Simulation summary

YScCu2Si2 (#44) | r²SCAN | volume 17 Å³/atom
Ti4PAsBiSb (#10), (001) biaxial strain, ε = +1.5% | GGA-PBEsol | density of states within about 0.2 eV of the Fermi level 0.630 states/eV per atom | energy relative to the unstrained cell 3.863 meV/atom | mean in-plane stress, positive in tension 2.217 GPa
ScRhPdCd (F-43m), on the lattice of ScRhNiCd | HISS | lowest optical phonon at the zone centre (negative if imaginary) 164.1 cm⁻¹
MgGaAl (Imma) | r2SCAN-L | energy of formation 0.0 eV/atom
ScIn3AlN5 (#160), +3% [1-100] uniaxial strain, lateral dimensions fixed | HSE | mean distance to the nearest neighbour 2.074 Å | shortest distance from Al to its first shell of neighbours 1.883 Å | longest distance from Al to its first shell of neighbours 2.125 Å
LiSc2AuO2Te2 (#115) | GGA-PBEsol | bulk modulus 81 GPa
W3Mo5 (#5) | GGA-PBEsol | density of states within about 0.2 eV of the Fermi level 0.562 states/eV per atom | shear modulus (Hill average) 141.5 GPa | Young's modulus (Hill average) 366.2 GPa | Poisson's ratio (Hill average) 0.294 | longitudinal speed of sound in a polycrystal 5.923 km/s | transverse speed of sound in a polycrystal 3.196 km/s
Hf2ScN (#194), uniaxially strained by +1.2% along [11-20] | GGA-PBEsol | calculated band gap 0.0 eV
Ta2Hf2GeSi (#99) | HSE | volume 18 Å³/atom
ZrSnPtS6 (#156), [1-100]–[0001] shear strain: +1.5% | optPBE-vdW | calculated smallest direct gap 1.277 eV
Cs2ZnGeTe4 (#121) | r²SCAN | volume 38 Å³/atom
magnesium cyanamide (#166) | GGA-PBEsol | mean electronic relative permittivity 3.420 | long-wavelength refractive index (mean over directions) 1.849 | birefringence (extraordinary less ordinary index) 0.553
Mg3Te2S (Cc), -1.5% biaxial strain in the (001) plane | DFT-LDA | calculated band gap 2.3 eV
NbZr5N6 (P4/mmm) | DFT-LDA | density of states within about 0.4 eV of the Fermi level 0.345 states/eV per atom
zinc-blende cadmium sulfide (#216), uniaxially strained by +1.6% along [111] | r²SCAN (remark: without LO-TO splitting) | top optical phonon 226 cm-1; vs experiment: CdS (F-43m): highest zone-centre phonon = 246 cm⁻¹ (film, 4.1 nm, 100 K, in situ resonant Raman)
W3MoS3Se5 (P3m1), at 3 GPa | r2SCAN+D3(BJ) | lattice constant a 3.220 Å | lattice constant c 24.74 Å | density 8.513 g/cm³ | mean distance to the nearest neighbour 2.457 Å | shortest distance from W to its first shell of neighbours 2.404 Å | longest distance from W to its first shell of neighbours 2.515 Å
NaLuPoTe (#166) | GGA-PBEsol | volume 31 Å³/atom
W3Ta8Mo (Immm) | PET-OMAD-S (machine-learned potential) | shear modulus (Hill average) 43.57 GPa | Young's modulus (Hill average) 122.2 GPa | highest zone-centre vibration of the computed cell 214.6 cm⁻¹ | energy of mixing from WMo3 and WTa3 in the Fm-3m structure -42.80 meV/atom | Poisson's ratio (Hill average) 0.402 | longitudinal speed of sound in a polycrystal 3.929 km/s
Cd2HfO4 (#65) | MACE-MPA-0 (machine-learned potential) | highest zone-centre vibration of the computed cell 662.9 cm⁻¹
TaNbW2Mo8 (#2) | PET-OMAD-S (machine-learned potential) | transverse speed of sound in a polycrystal 2.721 km/s | elastic Debye temperature 363.0 K
Mn2Fe4Al3In3 (#139) | r2SCAN+rVV10 | energy of formation 0.0 eV/atom
IrIn6 (#123), +3% biaxial strain in (110), no Poisson relaxation | HISS | density of states within about 0.2 eV of the Fermi level 0.414 states/eV per atom | energy relative to the unstrained cell 16.42 meV/atom | mean in-plane stress, positive in tension 3.211 GPa
PtCu (#59), lattice parameters set to PtPd values | vdW-DF-cx | density of states within about 0.2 eV of the Fermi level 0.953 states/eV per atom | mean Fermi velocity 3.314 10⁵ m/s
In2P3N5 (I-4m2), at 2 GPa | SCAN | calculated band gap 0.0 eV